| crystal | space group | case | experimental value | functional | atomic volume [Å³ per atom] |
|---|---|---|---|---|---|
| monoclinic TeO$_{2}$ (tellurium dioxide) | C2, No. 5 | 6 GPa | TeO2 (P41212) at ambient pressure: volume = 14.70 Å³/atom (diffraction) | BEEF-vdW | 14 |
| orthorhombic CuInSTe | I2$_{1}$2$_{1}$2$_{1}$, No. 24 | - | - | PBEsol | 25 |